Calculated properties

We ran AM05 on WC-type molybdenum mononitride (uniaxial strain ∥ [1-100]: +2%) and found that its electronic DOS in a window of about ±0.2 eV centered on the Fermi energy is 0.541 states/eV per atom and its average electron speed at the Fermi level is 6.260 10⁵ m/s.

When Bi3SbSeTe5 (space group No. 8) ((100)-plane biaxial strain: -1%) is calculated with PBE+D3, the atomic volume is 33.2 Å^3/atom.

When PtCuGa (space group No. 216) is calculated with GGA-PBEsol (remark: without LO-TO splitting), the highest phonon wavenumber at q = 0 (without LO–TO splitting) is 237 cm⁻¹.

We ran GGA-PBE on ZrN (zirconium mononitride) (space group No. 225) (cell parameters taken from InN) and found that its average nearest-neighbor distance ⟨d_NN⟩ is 2.354 Å and its average nearest-neighbor distance at the 6-coordinate Zr site is 2.354 Å.

When KScTi2O6 (space group P4/mmm) is calculated with MACE-MPA-0 (machine-learned potential) (remark: without LO-TO splitting), the highest phonon wavenumber at q = 0 (without LO–TO splitting) is 808 cm⁻¹.

We ran LDA on ordered InP0.25As0.25Sb0.5 (space group No. 82) ((001)-plane biaxial strain: -1.5%) and found that its relative change in the (001) interplanar spacing is 1.720 %.

We ran GGA-PBEsol on ScTi3N4 (space group No. 221) and found that its K_0 is 275 GPa.

When ordered In0.5GaAl0.5O3 (space group No. 146) ((0001) biaxial strain, ε_∥ = +1%, ε_⊥ = 0) is calculated with GGA-PBE, the elastic strain energy is 2.849 meV per atom and the mean in-plane stress (negative in compression) is 4.668 GPa.

As measured, unstrained AlAs (F-43m) has a volume of 22.67 Å³/atom (diffraction). We ran PET-OMat-S (machine-learned potential) on zinc-blende AlAs (space group F-43m) (-1% biaxial strain in the (001) plane) and found that its atomic volume is 23.3 Å^3/atom.

We ran HSEsol on ordered Sn0.5Ge0.5Se (space group No. 166) ((0001) biaxial strain, ε_∥ = +1%, ε_⊥ = 0) (remark: doubtful: the step to a band edge, which was taken from another method's bands, may not hold here) and found that its calculated bandgap energy is 0.00 eV.

When ordered Ga0.25Al0.75P0.25As0.75 (space group No. 160) ((0001)-plane biaxial strain: +1%) is calculated with GGA-PBE, the atomic volume is 23.2 Å^3/atom.

We ran SevenNet-0 (machine-learned potential) on Cs2BaV4O12 (space group No. 123) and found that its VRH shear modulus G is 13.37 GPa, its E_VRH is 35.88 GPa, its elastic tensor component C11 is 64.57 GPa, its elastic tensor component C12 is 29.12 GPa, its elastic tensor component C13 is 25.36 GPa and its elastic tensor component C33 is 53.17 GPa.

We ran GGA-PBEsol on Mg2CdCaSe4 (space group No. 8) ((001) biaxial strain, ε_∥ = +3%, ε_⊥ = 0) and found that its calculated lowest direct band-gap energy E_dir is 1.706 eV.

We ran rev-vdW-DF2 on Ge2Ga2Te5 (space group No. 164) ((0001)-plane biaxial strain: +1.6%) and found that its mean in-plane stress (negative in compression) is 1.124 GPa.

We ran PET-OMat-S (machine-learned potential) on ordered SrZr0.5Hf0.5S3 (space group No. 164) (under 4.5 GPa pressure) and found that its atomic volume is 22.6 Å^3/atom.

We ran GGA-PBEsol on CuCoNi2 (space group No. 216) and found that its atomic volume is 10.7 Å^3/atom.

Experimentally, InAs (P63mc) has a highest zone-centre phonon of 217.2 cm⁻¹ (nanostructure, 78 K, Raman scattering). We ran GFN1-xTB (tight binding) on wurtzite indium(III) arsenide ((0001) biaxial strain, ε_∥ = -4.5%, ε_⊥ = 0) (remark: without LO-TO splitting) and found that its highest phonon wavenumber at q = 0 (without LO–TO splitting) is 278 cm⁻¹.

We ran GGA-PBE on Ge2Bi2Te5 (space group No. 8) ((010)-plane biaxial strain: +2%) and found that its maximum first-shell bond length around bismuth is 3.524 Å and its relative change in the (010) interplanar spacing is -0.230 %.

We ran GGA-PBEsol on InAl5N6 (space group No. 156) and found that its ΔE_f is -1.21 eV per atom.

When YIn2BN4 (space group No. 139) is calculated with GGA-PBE, the theoretical density is 6.316 g/cm³, the average nearest-neighbor distance ⟨d_NN⟩ is 1.877 Å, the a-axis lattice constant is 5.024 Å, the unit-cell parameter c is 8.027 Å and the average nearest-neighbor distance at the 2-coordinate B site is 1.492 Å.

When Ca3Cu2O4Cl2 (space group No. 139) ((001) biaxial strain, ε_∥ = +1%, ε_⊥ = 0) is calculated with GGA-PBE, the elastic strain energy is 2.298 meV per atom and the mean in-plane stress (negative in compression) is 2.680 GPa.

We ran PET-MAD-S 1.6 (machine-learned potential) on TaW (space group No. 221) and found that its ΔE_f is -0.08 eV per atom.

When ordered Sc0.75In0.125Al0.125N (space group No. 111) is calculated with r²SCAN, the hole conductivity effective mass (directional harmonic mean) is 3.129 m₀.

When K2CoI4 (space group P21/m) (+1.6% biaxial strain in the (001) plane, other dimensions held) is calculated with GGA-PBEsol (remark: doubtful), the average electron effective mass is 2.51 m₀.